We ran HSE06@PBE on cubic K2ReBr6 (Fm-3m) (-2% biaxial strain in the (111) plane) (remark: not the ground state) and found that its maximum atom-resolved spin moment is 2.205 μB.
When orthorhombic Mn₂SrSi₂O₇ (Cmcm, No. 63) is calculated with PBE+U, the maximum atom-resolved spin moment is 4.580 μB.
When orthorhombic CoCrF₂Cl₂ (Cmmm, No. 65) is calculated with PBE (remark: doubtful), the maximum atom-resolved spin moment is 3.089 μB.
We ran PBEsol on MnBi2Se4 (C2/m) (-0.5% biaxial strain in the (001) plane) and found that its maximum atom-resolved spin moment is 4.068 μB, its energy relative to the unstrained structure is 0.401 meV per atom and its average in-plane stress (tensile positive) is -0.425 GPa. In the lab, unstrained MnBi2Se4 (C2/m) shows an ordered moment of 3.45 μB (single crystal, for Mn, 4.2 K, single-crystal neutron diffraction).